Computed values

Ni₄Pd(10-11) surface (space group R-3m) (8.8 Å slab) was studied in MEAM (force field), where its γ_surf equals 1.7 J/m^2.

Within DFT-r2SCAN, neutral V_In (next to 8 Ta) in In₅Ta₆ (space group P6₃/mmc) (supercell size: 44 atoms, chemical potential limit: Ta-rich) (remark: doubtful: it includes the strain energy of another functional's geometry) is found to have an E_form of 2.9 eV.

AlInLi₂Se₄ (space group I-4) was studied in RPBE, where its hole effective mass m_h* harmonically averaged over directions equals 0.596 m₀ and its enthalpy of mixing ΔH_mix from the I-42d end members LiInSe₂ and LiAlSe₂ equals -0.253 meV per atom.

alpha-Hf(11-20) surface (8.0 Å slab) was studied in DFT-PBE, where its mean NN distance equals 3.025 Å, its separation of the film's two opposite outermost atomic planes equals 6.130 Å and its closest atom–atom distance equals 3.015 Å.

Within DFT-PBE, the (101) surface of AuTl2 (space group I4/mcm) (9.1 Å film) is found to have a mean NN distance of 2.950 Å, a separation of the film's two opposite outermost atomic planes of 7.811 Å and a closest atom–atom distance of 2.846 Å.

An atomically thin sheet of In₂SeTe (space group R3m) (N = 2 layers) was studied in PBE+D3(BJ), where its hole effective mass m_h* harmonically averaged over directions equals 1.575 m₀.

PdNiSi2 (space group Pmm2) was studied in DFT-PBEsol (remark: without LO-TO splitting), where its maximum zone-center phonon frequency (no LO-TO splitting) equals 392 cm⁻¹.

Experiment gives Fe (Fm-3m) a volume of 11.58 Å³/atom (diffraction). Within DFT-PBEsol, Fe (space group Fm-3m) (remark: doubtful) is found to have an atomic volume of 10 Å^3/atom.